{"formula": "PtSi2", "sg": "Pnnm", "case": "cell parameters taken from PtGe2", "xc": "r²SCAN", "bulk modulus [GPa]": 92}
{"formula": "BrCd2Cl3O4Pb4", "sg": "P1", "case": "+1.5% biaxial strain parallel to (010), zero out-of-plane strain", "xc": "rVV10", "me* [mₑ]": 0.51}
{"formula": "BaO2Zn", "sg": "P3121", "xc": "SevenNet-0 (machine-learned potential)", "mean atomic volume [Å3/atom]": 17.6, "experimental value": "volume = 17.00 Å³/atom (diffraction)"}
{"formula": "L12 Cu3Ag", "sg": "Pm-3m", "xc": "OFR2", "ΔHf [eV atom⁻¹]": 0.09}
{"formula": "Co2GaHf2Pt2Zn", "sg": "P-4m2", "case": "+2.25% axial strain along [110] at fixed cross-section", "xc": "r²SCAN", "density of states within about 0.2 eV of the Fermi energy [states/eV per atom]": 0.237, "spin polarisation of the electronic states near the Fermi level [%]": 92.48, "maximum local spin moment [μ_B]": 1.500}
{"formula": "PdTa4", "sg": "I4/m", "xc": "WC", "density of states within about 0.2 eV of the Fermi energy [states/eV per atom]": 0.906}
{"formula": "Cl6HgMnNa2", "sg": "R3", "case": "AFM, alternating (10-10) planes", "xc": "GGA-PBEsol", "mean atomic volume [Å3/atom]": 23.5}
{"formula": "Cl6Mo", "sg": "P-31m", "xc": "evGW@r2SCAN", "theoretical band gap [eV]": 2.83}
{"formula": "N4Sc2Zr3", "sg": "P-3m1", "xc": "r²SCAN", "theoretical band gap [eV]": 0.00}
{"formula": "InO3Sc", "sg": "P63/mmc", "xc": "r²SCAN", "ΔHf [eV atom⁻¹]": -2.79}
{"formula": "FeMo4Sc", "sg": "C2/m", "xc": "r²SCAN", "density [g cm⁻³]": 8.429, "average nearest-neighbor distance [Å]": 2.656, "cell parameter a [Å]": 9.836, "lattice parameter b [Å]": 3.195, "cell parameter along the c axis [Å]": 6.347, "∠(a, c) of the conventional cell [°]": 106.8}
{"formula": "Nb8Te3", "sg": "R-3m", "xc": "rev-vdW-DF2", "ΔHf [eV atom⁻¹]": 0.20}
{"formula": "Au3Cr", "sg": "Pm-3m", "case": "biaxially strained by -1% in the (001) plane", "xc": "GGA-PBEsol", "theoretical band gap [eV]": 0.00}
{"formula": "VMnIrRh", "sg": "Pmmm", "xc": "r2SCAN+rVV10", "remark": "doubtful", "theoretical band gap [eV]": 0.00}
{"formula": "Co2Ni5PdPt", "sg": "P1", "xc": "EAM (force field)", "mean atomic volume [Å3/atom]": 11.7}
{"formula": "monoclinic Ba2BiO6Ta", "case": "biaxially strained by +3% in the (010) plane", "xc": "HLE16", "remark": "doubtful", "hole effective mass mh* harmonically averaged over directions [mₑ]": 0.489}